DFT results

HSE06 run on AgNbSe3 (Cmcm) finished: volume per atom = 21.4 Å^3/atom
SevenNet-0 (machine-learned potential) run on NaKTe (F-43m) finished: longitudinal sound velocity v_l (polycrystalline) = 2.755 km/s, polycrystalline transverse sound velocity = 1.195 km/s, Debye temperature Θ_D from the average sound velocity = 117.2 K
SevenNet-0 (machine-learned potential) run on HfV3Ga2N2 (P3m1) finished: VRH shear modulus G = 43.77 GPa, E_Hill = 119.8 GPa, c11 = 212.2 GPa, c12 = 134.8 GPa, c13 = 125.7 GPa, c33 = 178.9 GPa
HISS+SOC run on L12 TaRh3, uniaxially strained by -1.2% along [001] finished: volume per atom = 14.1 Å^3/atom [experimental value: unstrained TaRh3 (Pm-3m): volume 14.38 Å³/atom (diffraction)]
r2SCAN run on Mg3Zr (P-6m2) finished: volume per atom = 22.3 Å^3/atom
PET-OMAD-S (machine-learned potential) run on beta-Bi2Ti4O11, uniaxially strained by -0.5% along [010] (remark: without LO-TO splitting) finished: top zone-centre optical mode = 862 1/cm
SevenNet-0 (machine-learned potential) run on PbGeSnSSe2 (Amm2) finished: volume per atom = 27.0 Å^3/atom
r²SCAN+rVV10 run on ScPdSn (F-43m) finished: formation enthalpy = -0.89 eV per atom